Computed values

1. tellurobismuthite (Bi2Te3): HSEsol electronic permittivity 25.2 [experiment: electronic permittivity 85 (single crystal, in the basal plane, infrared optics)]
2. skutterudite CoSb3: vdW-DF2 bulk modulus 60 GPa [experiment: bulk modulus 81 GPa (skutterudite)]
3. rock-salt LaSe [Fm-3m]: rev-vdW-DF2 lattice constant a 6.070 Å [experiment: a = 6.06 Å (rock-salt)]
4. NaCl-type LaTe: optB86b-vdW volume 33 Å³ per atom [experiment: volume 32.91 Å³/atom (diffraction)]
5. tetragonal LuNi2B2C [I4/mmm]: DFT-PBE elastic constant C33 310 GPa, elastic constant C44 56.3 GPa, elastic constant C66 140 GPa [experiment: C33 306.8 GPa (77 K, ultrasonic phase method), C44 59.7 GPa (77 K, ultrasonic phase method), C66 157.1 GPa (77 K, ultrasonic phase method)]
6. alpha-Zr [P63/mmc]: rev-vdW-DF2 bulk modulus 98 GPa [experiment: bulk modulus 89.8 GPa (hcp, polycrystal, 298 K)]
7. orthorhombic AlO(OH) [Pmn21]: PBE0 bulk modulus 169 GPa [experiment: bulk modulus 162.9 GPa (single crystal, Brillouin scattering)]
8. beta-MgMoO4 [C2/m]: HSEsol lattice constant a 10.220 Å, lattice constant b 9.214 Å, lattice constant c 6.990 Å, cell angle β 107.09 degrees
9. rhombohedral Na3Li(SO4)2·6H2O [R3c]: DFT-HSE06 calculated band gap 7.0 eV
10. tetragonal CeRhIn5 [P4/mmm]: DFT (LDA) isotropic shear modulus 48.6 GPa, isotropic Young's modulus 123 GPa, isotropic Poisson's ratio 0.269, elastic constant C11 158 GPa, elastic constant C12 44.8 GPa, elastic constant C13 62.0 GPa [experiment: C11 146.7 GPa (tetragonal HoCoGa5 type, single crystal, 300 K, resonant ultrasound spectroscopy), C12 45.8 GPa (tetragonal HoCoGa5 type, single crystal, 300 K, resonant ultrasound spectroscopy), C13 54 GPa (tetragonal HoCoGa5 type, single crystal, 300 K, resonant ultrasound spectroscopy)]
11. K2Mg(CO3)2 [R-3m]: rev-vdW-DF2 elastic constant C33 62.7 GPa, elastic constant C44 9.5 GPa, elastic constant C66 59.0 GPa
12. rhombohedral TlBiTe2 [R-3m]: HSE06+D3 calculated least direct gap 0.52 eV
13. monoclinic Ba6SbB3S12 [P21/c]: PBE0 calculated least direct gap 4.12 eV
14. forsterite (Mg2SiO4): revTPSS lattice constant a 10.225 Å, lattice constant b 5.999 Å, lattice constant c 4.775 Å [experiment: a = 10.208, b = 5.985, c = 4.753 Å (295 K, diffraction, on the paper's own axes)]
15. β-LiAl [Fd-3m]: r2SCAN+D3 energy of formation -0.2 eV per atom [experiment: formation enthalpy -48.6 kJ/mol (experimental value quoted from Barin's thermochemical tables)]
16. tetragonal BaCuTeF [P4/nmm]: PBE0 volume 23 Å³ per atom
17. Heusler Co2MnSi: vdW-DF-cx energy of formation -0.5 eV per atom [experiment: formation enthalpy -169 kJ/mol (at 298 K, by direct synthesis calorimetry)]
18. YAlO3 perovskite: r2SCAN+D3 energy of formation -3.7 eV per atom [experiment: formation enthalpy -1813.4 kJ/mol (perovskite, 298 K)]
19. monoclinic Li3NiCoMnO6 [C2]: HSEsol (remark: without LO-TO splitting) top optical phonon 646 cm⁻¹
20. monoclinic CsBiGeS4 [P21/c]: HSE06, corrected for spin-orbit coupling calculated band gap 2.5 eV [experiment: CsBiGeS4 (monoclinic): band gap 2.28 eV]
21. antifluorite Na2Se: MS2 energy of formation -1.1 eV per atom [experiment: formation enthalpy -342 kJ/mol (298 K, thermochemical tables)]
22. tetragonal Nd4InSbS9 [P43212]: rVV10 volume 25 Å³ per atom [experiment: volume 23.53 Å³/atom (293 K, diffraction)]
23. triclinic K2B4O7 [P-1]: PET-OMATPES (a learned potential that was trained on r2SCAN), at its own relaxed structure and not DFT's volume 12 Å³ per atom [experiment: volume 11.92 Å³/atom (diffraction)]
24. orthorhombic Ba2TiGe2O8 [Cmm2]: PBE0 energy of formation -2.6 eV per atom